First-principles data

* orthorhombic AgCsSe₂Zn (Cmme, no. 67): r²SCAN formation enthalpy -0.9 eV/atom
* Al5P2As3 (I-4m2): r²SCAN formation enthalpy -0.7 eV/atom
* trigonal AlAsIn₅P₅ (P3m1, no. 156), lattice fixed to that of In₅AlP₅Sb: LAK computed energy band gap 1.1 eV
* orthorhombic Co₃RuSi₈ (Cmmm, no. 65), external pressure of 12 GPa: r²SCAN maximum distance from Ru to its first-shell neighbors 2.389 angstrom, change in cell volume -5.296 %
* orthorhombic PbRhSc (Pnma, no. 62): rVV10 (remark: doubtful: it includes the strain energy of another functional's geometry) formation enthalpy -0.4 eV/atom
* orthorhombic CaInNSr (Cmcm, no. 63): r²SCAN formation enthalpy -0.8 eV/atom
* orthorhombic HfO₈Ta₂V (C222, no. 21), external pressure of 3 GPa: MACE-MPA-0 (machine-learned potential) mean atomic volume 13 Å^3/atom
* trigonal ordered MoS₀.₅Te₁.₅ (P3̄m1, no. 164), ordered P3m1 structure with 14% unlike-atom pairs: DFT-LDA mean atomic volume 22 Å^3/atom
* monoclinic Hf₅Ir (C2/m, no. 12): rev-vdW-DF2 (remark: doubtful: it includes the strain energy of another functional's geometry) formation enthalpy -0.3 eV/atom
* monoclinic AgGaS₃Zn (Cm, no. 8), +1% equibiaxial strain in (001): mBJ computed energy band gap 1.9 eV
* tetragonal GeNi₂Si₃W₂ (P4mm, no. 99): HSE mean atomic volume 13 Å^3/atom
* Ca5Au4Mg (P4/mmm), -1.2% uniaxial strain along [001]: r²SCAN mean atomic volume 25 Å^3/atom
* monoclinic ordered GaP₀.₆As₀.₄ (C2, no. 5), strained +2.25% in shear between [010] and [001]: GFN1-xTB (tight binding) strain energy 1.585 meV/atom, σ_shear 0.995 GPa
* monoclinic Br₆C₆ (P2₁/c, no. 14), +0.75% equibiaxial strain in (100): DFT-LDA computed minimum vertical band gap 2.482 eV
* monoclinic HfSe₈Si₃ (C2/m, no. 12): GGA-PBEsol formation enthalpy -0.4 eV/atom
* tetragonal PSeU (P4/nmm, no. 129): rVV10 mean atomic volume 22 Å^3/atom; vs experiment: volume 21.30 Å³/atom (diffraction)
* 8H-CSi, -2.4% (112̄0) biaxial strain, out-of-plane dimension fixed: HSE mean distance to the closest neighbouring atom 1.846 angstrom, d_min(C–first shell) 1.845 angstrom, maximum distance from C to its first-shell neighbors 1.859 angstrom
* monoclinic C₈H₆S₂ (P2₁/c, no. 14): GLLB-SC (remark: doubtful: the k-points may have missed a band edge, or a crossing of bands) computed energy band gap 3.8 eV
* LaPd2Al2 (P4/nmm), +1% biaxial strain in the (001) plane: optPBE-vdW mean atomic volume 20 Å^3/atom
* CdSe (P63/mmc): r²SCAN elastic stiffness constant C33 123.6 GPa, elastic stiffness constant C44 6.32 GPa, Poisson's ratio (Hill) 0.409, isotropic aggregate V_P 3.591 km s⁻¹, transverse sound velocity v_t of the polycrystalline aggregate 1.407 km s⁻¹, Θ_D (elastic) 166.4 K; vs experiment: CdSe (P63mc): Poisson's ratio 0.37, longitudinal speed of sound 3.68 km/s (polycrystal, 295 K, ultrasonic pulse-echo), transverse speed of sound 1.59 km/s, Debye temperature 182 K
* hexagonal AmBr₃ (P6₃/m, no. 176): GGA-PBEsol magnetic moment 1.5 Bohr magnetons per atom
* Sc2Co3Ir3B4 (P6/mmm): r²SCAN unit-cell parameter a 5.291 angstrom, length of lattice vector c 5.795 angstrom, mass density 10.48 g/cm³, mean distance to the closest neighbouring atom 2.211 angstrom, d_min(B–first shell) 2.027 angstrom, maximum distance from B to its first-shell neighbors 2.186 angstrom
* cubic O₃PbTi (Pm3̄m, no. 221): r²SCAN formation enthalpy -2.6 eV/atom; vs experiment: O3PbTi (macedonite, P4mm): formation enthalpy -1198.7 kJ/mol, or -2.4847 eV/atom (298.15 K)
* tetragonal PPt₅Zn (P4/mmm, no. 123): DFT-LDA density of electronic states g(E) within roughly 0.2 eV on either side of the Fermi level 0.463 states/eV per atom